As measured, GaN (2H, P63mc) at ambient pressure has a band gap of 3.39 eV (300 K). When gallium nitride (GaN) (pressure: 10 GPa) is calculated with DFT-HSE06, the calculated bandgap is 3.61 eV.

When Ga2AlAs3 (P3m1) is calculated with HSE06+D3(BJ), the calculated bandgap is 1.39 eV.

We ran mBJ on rhombohedral ordered K$_{0.5}$Li$_{0.5}$BiO$_3$ (R32, #155) and found that its calculated bandgap is 0.58 eV.

We ran DFT-r2SCAN on monoclinic ordered Co$_2$Si$_{0.75}$Ge$_{0.25}$ (Pm, #6) (FM) and found that its calculated bandgap is 0.00 eV.

In experiments on ZnAl2Se4 (phase not stated), the band gap is 3.68 eV (single crystal, 10 K, direct, A exciton series limit, E||c, excitonic reflection spectra). When orthorhombic zinc aluminum selenide (ZnAl$_2$Se$_4$) (Aem2, #39) is calculated with DFT-r2SCAN, the calculated bandgap is 2.36 eV.

In experiments on MgO3Zn2 (alloy, P63mc), the band gap is 3.99 eV (film, optical transmission). When monoclinic MgO$_3$Zn$_2$ (Cm, #8) is calculated with DFT-PBE, the calculated bandgap is 1.41 eV.

When HfZrO4 (Pc) (-2.4% biaxial strain in the (001) plane, other dimensions held) is calculated with DFT-PBEsol, the calculated bandgap is 4.14 eV.

We ran rSCAN on trigonal HgNPSi (P3m1, #156) (uniaxial ε_[11$\bar{2}$0] = +1.5%, ε$_⊥$ = 0) and found that its calculated bandgap is 0.34 eV.

Experimentally, ZrTe5 (Cmcm) has a band gap of 0.01 eV (orthorhombic Cmcm, single crystal, 2 K, magneto-optical transmission). When orthorhombic zirconium pentatelluride (ZrTe$_5$) (Cmcm, #63) is calculated with PBE+D3(BJ), the calculated bandgap is 0.00 eV.

Measurements on BaO (Fm-3m) find a band gap of 3.98 eV (NaCl structure, 2 K, direct, at X). When rock-salt barium oxide is calculated with DFT-HSE06, the calculated bandgap is 3.41 eV.

When a sheet of Zn2PBr is calculated with DFT-PBEsol, the calculated bandgap is 0.25 eV.

When Hf5SiN8 (F-43m) is calculated with DFT-PBE, the calculated bandgap is 1.07 eV.

When Ti2CuAl3 (Cm) (+0.75% biaxial strain in the (010) plane) is calculated with DFT-PBE, the calculated bandgap is 0.00 eV.

When hexagonal La$_2$N$_2$S$_2$Sn (P$\bar{6}$m2, #187) (pressure: 3 GPa) is calculated with DFT-PBE, the calculated bandgap is 0.00 eV.

When cubic actinium dihydride (AcH$_2$) (Fm$\bar{3}$m, #225) (uniaxial ε_[111] = -2.25%, ε$_⊥$ = 0) is calculated with LDA+SOC, the calculated bandgap is 0.00 eV.

We ran GW (G0W0 from PBE) on tetragonal ordered Zr$_{0.75}$Ti$_{0.25}$O$_2$ (P$\bar{4}$m2, #115) and found that its calculated bandgap is 3.83 eV.